Mg4Hg3O7 (space group R-3m, rhombohedral) | DFT-PBE (remark: doubtful) | DOS within ~0.4 eV of E_F 0.064 states/eV per atom
Pb6SSe3Te2 (space group Pm, monoclinic) | DFT-PBE (remark: doubtful) | electron effective mass 0.13 m0
manganese metagermanate ilmenite | DFT-PBE | largest single-site spin moment (m_max) 4.413 Bohr magnetons [measured: ordered moment 4.6 μB (for Mn, at 4.2 K, by neutron diffraction, on a powder)]
CdCuO2 (space group P2_1/m, monoclinic) | DFT-PBEsol | E_form -0.7 eV atom⁻¹
TaSi3C2Ge2 (space group P3m1, trigonal) | rVV10 | mass density 5.755 g cm⁻³ | average nearest-neighbor distance ⟨d_NN⟩ 2.159 Å | unit cell dimension a 3.042 Å | lattice parameter c 15.64 Å | mean first-shell distance ⟨R⟩ for the Ta site 2.124 Å
ordered Si0.5Ge0.25Sn0.25 (space group Pm, monoclinic), +3% isotropic strain within the (010) plane | DFT-PBE | cell volume per atom 26 Å^3/atom
molybdenum diselenide, nanosheet, uniaxial strain of +0.5% in the sheet plane, transverse to the shortest primitive vector | GFN1-xTB (tight binding) | lowest zone-center optical phonon frequency (negative if imaginary) 139.5 cm-1
manganese gallium nitride (space group Pm-3m, cubic), +5.4% shear deformation between [110] and [001] | DFT (LDA) | total magnetic moment per atom 0.6 μB/atom
InB3N4 (space group R3m, rhombohedral), pressure: 3 GPa | DFT-PBE | unit cell dimension a 2.780 Å | lattice parameter c 28.62 Å | mass density 5.285 g cm⁻³ | average nearest-neighbor distance ⟨d_NN⟩ 1.596 Å | average of the 4 shortest interatomic distances from the In site 2.072 Å
ZrSi3C4 (space group P3m1, trigonal) | DFT-PBEsol | E_form -0.1 eV atom⁻¹
ordered Ge1.5Si1.5N4 (space group R3, rhombohedral), lattice fixed to that of Hf3Si3N8 | DFT-PBE | lowest zone-center optical phonon frequency (negative if imaginary) 149.6 cm-1
hexagonal La2O3 (space group P-3m1) | GW (G0W0 from PBE) | theoretical minimum vertical band gap 5.851 eV [measured: La2O3 (C-form, Ia-3): optical gap 5.6 eV (film, onset of strong absorption, UV absorption edge)]
ZnHfO3 (space group R3c, rhombohedral) | SevenNet-l3i5 (machine-learned potential) | B_0 146 GPa
Ba2ZrTiO6 (space group Fm-3m, cubic), +0.5% isotropic strain within the (001) plane | DFT (LDA) | theoretical minimum vertical band gap 2.286 eV
cadmium iodide, nanosheet, +1.5% in-plane biaxial strain | DFT-HSE06 | theoretical E_g 3.6 eV
Zn6InBi (space group R-3m, rhombohedral) | DFT-PBE | mass density 7.444 g cm⁻³ | average nearest-neighbor distance ⟨d_NN⟩ 2.687 Å | unit cell dimension a 4.275 Å | lattice parameter c 30.28 Å | average of the 14 shortest interatomic distances from the In site 3.216 Å